First-principles data

Measurements on SiP2O7 (Pa-3) find a highest zone-centre phonon of 1234 cm⁻¹ (cubic, polycrystal, Ag mode, Raman spectroscopy). Within r2SCAN, harmonic, SiP2O7 (Pa-3) (remark: without LO-TO splitting) is found to have a highest zone-center phonon of 1362 cm-1.
Experiment gives AgI (F-43m) a static permittivity of 10 (sphalerite). AgI (F-43m) was studied in revPBE+D3, where its static dielectric constant equals 6.7.
In the lab, LuH2 (Fm-3m) shows a formation enthalpy of -208 kJ/mol. cubic lutetium dihydride was studied in AM05, where its formation energy equals -0.67 eV/atom.
kesterite CZGeS (#82) was studied in r2SCAN-L, where its volume equals 18.7 Å³/atom.
Within r2SCAN, IrAs3 (Im-3) is found to have a formation energy of -0.49 eV/atom.
Experiment gives K2Mg(CO3)2 (R-3m) a bulk modulus of 57 GPa (single crystal, synchrotron single-crystal XRD in a diamond-anvil cell). rhombohedral dipotassium magnesium dicarbonate (K2Mg(CO3)2) (#166) was studied in r2SCAN+D3, where its bulk modulus equals 68 GPa.
When Zn3P2S8 (P-4n2) is measured, the volume is 21.31 Å³/atom (diffraction). Within SCAN, tetragonal Zn3P2S8 (#118) is found to have a volume of 21.2 Å³/atom.
In experiments on ZrO2 (P42/nmc), a = 3.596, c = 5.177 Å (diffraction). Within r2SCAN+rVV10, tetragonal zirconium(IV) oxide (ZrO2) (#137) is found to have a lattice constant a of 3.594 Å and a lattice constant c of 5.202 Å.